* monoclinic NiWO4, substitutional aluminum impurity at the nickel site (AlNi), 1 in 4: r2SCAN meta-GGA (remark: not the ground state) M_tot per cell 5 μ_B, largest single-site spin moment (m_max) 1.565 μ_B
* TiNi3Si4 (titanium nickel silicide) (Pm, monoclinic), neutral titanium self-interstitial (Ti_i), 32-atom cell: DFT (PBEsol) (remark: doubtful: a label or description may not fit the structure that was computed) density of states within about 0.4 eV of the Fermi energy 0.503 states/eV per atom
* LaCu6In6 (C2/m), Au substituting for Cu (site 1 of 2), 1 in 12: BLYP (remark: doubtful: it includes the strain energy of another functional's geometry) substitutional energy -0.52 eV
* LaY2In3Se6 (lanthanum yttrium indium selenide) (C2/m, monoclinic): DFT (PBEsol) formation energy per atom -1.29 eV atom⁻¹
* In2Ga3AsSb4 (Cm, monoclinic), neutral antimony on the gallium site (SbGa) (site 2 of 3), 30-atom cell: r2SCAN meta-GGA calculated energy of the lowest unoccupied state relative to the highest occupied state 0.000 eV
* Mn3Co3Si2 (manganese cobalt silicide) (R3m, rhombohedral), (11-20) slab, 5.9 Å film: HSE06 hybrid DFT work function φ 4.29 eV
* BaCuSi (barium copper silicide) (P2_13, cubic): DFT (PBEsol) density of states within about 0.4 eV of the Fermi energy 0.559 states/eV per atom, G_H 24.74 GPa, VRH Young's modulus 64.89 GPa, elastic tensor component C11 85.32 GPa, elastic tensor component C12 43.48 GPa, elastic tensor component C44 27.67 GPa
* In2Al3P4Sb (Cm, monoclinic), (010) slab, 6.1 Å film: HSE06 hybrid DFT ionization potential 5.79 eV
* intermetallic CoRh4PtNi2 (Cm, monoclinic): r2SCAN meta-GGA formation energy per atom 0.00 eV atom⁻¹
* Ni3Si4 (nickel silicide) (R-3m, rhombohedral): r2SCAN meta-GGA density of states within about 0.2 eV of the Fermi energy 0.299 states/eV per atom
* Bi2Te3-type In2Te3, isolated sheet, 2 layers: r2SCAN+D3(BJ) ⟨d_NN⟩ 2.925 Å, height difference Δz between the highest and lowest atoms 16.66 Å, avg. interlayer spacing 9.746 Å
* Pd5SnSe2 (palladium tin selenide) (I4/mmm, tetragonal), isolated sheet, 1 layer: rev-vdW-DF2 work function φ 4.75 eV
* C15 NbCr2 (Fd-3m), Sb substituting for Nb, 1 in 8: rev-vdW-DF2 density of states within about 0.4 eV of the Fermi energy 1.048 states/eV per atom
* intermetallic Zr2Nb2Pd (I4/mmm, tetragonal), neutral vacant zirconium site (VZr), 25-atom cell: DFT (PBEsol) density of states within about 0.4 eV of the Fermi energy 0.937 states/eV per atom
* Zr2CS MAX phase: PET-MAD-S 1.6 (machine-learned potential) V/N 15.5 Å^3/atom; vs lab value: volume = 15.12 Å³/atom (diffraction)
* Sc3Cu3SiGe2 (P-62m, hexagonal), (10-10) slab, 22.2 Å film: DFT (PBEsol) work function φ 3.24 eV